Q: What does MACE-MPA-0+D3(BJ) (machine-learned potential) give for Ca4N2ClI (P-6m2) (at 2 GPa)?
A: The wavenumber of the lowest-lying optical phonon at the Brillouin zone centre (negative if imaginary) is 71.94 cm⁻¹.

Q: What does AM05 give for InGaBP<sub>3</sub> (P3m1) (-1% uniaxial strain along [0001])?
A: The calculated minimum direct band gap is 0.168 eV.

Q: What does SCAN+rVV10 give for Rh<sub>2</sub>AgIn (P4/mmm)?
A: The ΔE<sub>f</sub> is -0.04 eV/atom.

Task: estimate the r²SCAN result for Hf3PtS3Se5 (P3m1) (+2% biaxial strain in the (0001) plane, other dimensions held).
Answer: calculated E<sub>gap</sub> 0.63 eV

Task: estimate the GFN1-xTB (tight binding) result for graphite (C) (P63/mmc) (-1% uniaxial strain along [1-100]).
Answer: elastic strain energy 2.897 meV/atom and tension-positive uniaxial stress -10.91 GPa

Q: What does GGA-PBEsol give for In<sub>2</sub>Sc<sub>5</sub>TiAg<sub>4</sub> (I4/mmm)?
A: The calculated E<sub>gap</sub> is 0.00 eV.

Task: estimate the HSE result for MgBe<sub>2</sub>SeS<sub>2</sub> (Cc) (-2.4% uniaxial strain along [001]).
Answer: wavenumber of the lowest-lying optical phonon at the Brillouin zone centre (negative if imaginary) 92.90 cm⁻¹

Q: What does HSE give for Zr<sub>2</sub>TiAu (P4/mmm)?
A: The mean atomic volume is 20.0 A^3/atom.

Q: What does r²SCAN give for Na<sub>2</sub>MgZrSe<sub>4</sub> (P2/m) (+0.5% biaxial strain in the (010) plane)?
A: The elastic strain energy is 0.329 meV/atom and the average in-plane stress (σ<sub>xx</sub> + σ<sub>yy</sub>)/2 (tensile > 0) is 0.454 GPa.

Q: What does PET-OMat-S (machine-learned potential) give for LaCaAuAg (F-43m)?
A: The longitudinal sound velocity v<sub>l</sub> (polycrystalline) is 3.212 km/s, the transverse wave speed c<sub>T</sub> in a polycrystalline solid is 1.637 km/s and the Debye temperature from elastic constants is 184.1 K.

Q: What does r²SCAN give for Ba<sub>3</sub>GeN (Pm-3m) (on the lattice of Ba3SnN)?
A: The calculated E<sub>gap</sub> is 0.00 eV.

Task: estimate the r²SCAN+rVV10 result for Sr<sub>2</sub>PtCoSi<sub>2</sub> (P-4m2).
Answer: mean atomic volume 23.4 A^3/atom

Q: What does r²SCAN give for ScGa<sub>2</sub>Al<sub>3</sub> (P-4m2)?
A: The mean atomic volume is 18.0 A^3/atom.

Task: estimate the HSE result for MgScAg4 (F-43m).
Answer: mean atomic volume 19.6 A^3/atom

Task: estimate the SOGGA11-X result for 3R-AgAlO<sub>2</sub>.
Answer: calculated E<sub>gap</sub> 4.94 eV
Measurements on AgAlO2 (R-3m) find a band gap of 3.2 eV (3-layer polytype, powder, diffuse reflectance).

Task: estimate the HSE06+D3 result for 1T-SnSe2 (P-3m1) (+4.5% shear strain between [11-20] and [1-100]).
Answer: calculated minimum direct band gap 1.945 eV, elastic strain energy 7.306 meV/atom and σ<sub>shear</sub> 1.798 GPa
When unstrained SnSe2 (P-3m1) is measured, the smallest direct gap is 1.62 eV (optical measurement).

Q: What does DD-PBE0 give for Fr₂RbK₃H₆ (Cm)?
A: The calculated E<sub>gap</sub> is 4.66 eV.

Task: estimate the r²SCAN result for Ba<sub>2</sub>La<sub>2</sub>O<sub>2</sub>S<sub>3</sub> (C2/m).
Answer: mean electronic dielectric constant ε<sub>∞</sub> 4.582 and orientationally averaged refractive index in the long-wavelength limit 2.140

Q: What does r²SCAN give for Zr<sub>4</sub>Si<sub>2</sub>CN (P-3m1) (-2.25% biaxial strain in the (0001) plane, other dimensions held) (remark: without LO-TO splitting)?
A: The top zone-centre optical mode is 590 cm⁻¹.

Q: What does GGA-PBEsol give for Ag<sub>3</sub>NbS<sub>2</sub>TeSe (Cm)?
A: The calculated E<sub>gap</sub> is 1.28 eV.

Task: estimate the WC result for HfPd<sub>6</sub>Zn (P4/mmm) (-0.75% biaxial strain in the (001) plane).
Answer: calculated E<sub>gap</sub> 0.00 eV

Task: estimate the LDA result for ScAl<sub>4</sub>Sb<sub>5</sub> (I-4).
Answer: mean atomic volume 29.9 A^3/atom

Q: What does r²SCAN give for CaCl4 (P-1)?
A: The m<sub>h</sub>* (harmonic average over directions) is 1.847 m0.

Task: estimate the Stillinger-Weber (force field) result for ZnS (P3m1) (-1.5% biaxial strain in the (10-10) plane, other dimensions held).
Answer: wavenumber of the lowest-lying optical phonon at the Brillouin zone centre (negative if imaginary) 37.13 cm⁻¹

Task: estimate the r²SCAN result for Na3AsS4 (Pmn21).
Answer: ΔE<sub>f</sub> -0.89 eV/atom

Q: What does mBEEF give for SnS (P3m1)?
A: The calculated E<sub>gap</sub> is 0.51 eV.
Measurements on SnS (orthorhombic distorted rocksalt) find a band gap of 1.1 eV.

Q: What does r²SCAN give for LaYO<sub>3</sub> (P-3m1) (+1% uniaxial strain along [0001])?
A: The mean atomic volume is 15.0 A^3/atom.

Q: What does LDA give for GeSbSe<sub>3</sub> (R-3) (+1% uniaxial strain along [1-100], other dimensions held)?
A: The calculated E<sub>gap</sub> is 0.00 eV.

Q: What does TM give for MgPb<sub>2</sub>SnTe<sub>2</sub>S<sub>2</sub> (P2/m) (remark: doubtful: the cell and its end members may not have kept one structure)?
A: The mixing enthalpy with respect to P2/m MgPb<sub>2</sub>SnTe<sub>4</sub> and P2/m MgPb<sub>2</sub>SnS<sub>4</sub> is 86.92 meV/atom.

Task: estimate the r²SCAN result for LuO<sub>3</sub> (Cmcm) (+1% biaxial strain in the (001) plane).
Answer: wavenumber of the lowest-lying optical phonon at the Brillouin zone centre (negative if imaginary) -271.9 cm⁻¹

Q: What does r²SCAN-L give for NbRhSb (F-43m)?
A: The average DOS within approximately ±0.4 eV of the Fermi level is 0.906 states/eV per atom, the degree of spin polarisation around E<sub>F</sub> is 54.34 % and the largest single-site spin moment (m<sub>max</sub>) is 0.743 Bohr magnetons.

Q: What does r²SCAN give for SrZn<sub>3</sub>In (I4mm)?
A: The mean atomic volume is 22.1 A^3/atom.